| formula | space group | case | theory | magnetization M [μB per atom] | lab value |
|---|---|---|---|---|---|
| tetragonal BaEuTi2O6 | P4/mmm, #123 | - | revTPSS | 0.7 | - |
| orthorhombic NaTiSSe | Pmm2, #25 | +3% biaxial strain in the (001) plane | GGA-PBEsol | 0.2 | - |
| tetragonal MnCoGa2 | I4/mmm, #139 | -1.5% uniaxial strain along [001] | GGA-PBEsol | 0.0 | unstrained MnCoGa2 (Fm-3m): saturation moment per atom 0.335 μB (5 K, magnetometry) |
| Re2SeTe3 | P3m1 | - | rev-vdW-DF2 | 0.1 | - |
| tetragonal Co4NiAl5 | P4/m, #83 | -3.6% biaxial strain in the (001) plane, other dimensions held | GGA-PBE | 0.1 | - |
| La3TiAl2O9 | Cmmm | - | r2SCAN+rVV10 | 0.1 | - |
| orthorhombic Sr2ZrRuO6 | Pmm2, #25 | - | GGA-PBE | 0.2 | - |
| CrSe2 | - | isolated sheet | LDA | 0.7 | - |
| Ni2PO5 | I41/amd | - | PBE+U | 0.4 | - |
| Co3Cu3Cd2N2 | P-4m2 | - | GGA-PBE | 0.2 | - |
| orthorhombic Cu2CoSnSe4 | Fmm2, #42 | at 1.5 GPa | GGA-PBEsol | 0.0 | - |
| Cr3RuAs4 | P2/m | - | GGA-PBEsol | 0.9 | - |